Computed values

Within BEEF-vdW, monoclinic Be2PbSeSnTe3 (#6) is found to have a volume per atom of 29.1 Å³ per atom. PdTeO3 (P21/m) was studied in DFT-LDA, where its volume per atom equals 14.1 Å³ per atom. anatase hafnium dioxide (#141) was studied in r2SCAN meta-GGA, where its volume per atom equals 14.0 Å³ per atom. Measurements on HfO2 (P21/c) find a volume of 11.53 Å³/atom (diffraction). rhombohedral Hf2Mg3 (#166) was studied in HSE06 hybrid DFT, where its volume per atom equals 23.0 Å³ per atom. Mg4Zn2GeO8 (I4/mmm) was studied in rigid-ion Morse (force field), where its volume per atom equals 10.0 Å³ per atom. half-Heusler RhSbTi was studied in MS2, where its volume per atom equals 18.8 Å³ per atom. hexagonal CRuVW (#187) was studied in r2SCAN meta-GGA, where its volume per atom equals 12.1 Å³ per atom. Within HSE06 hybrid DFT, BSi2As (I-42d) (+0.75% biaxial strain in the (001) plane) is found to have a volume per atom of 16.3 Å³ per atom.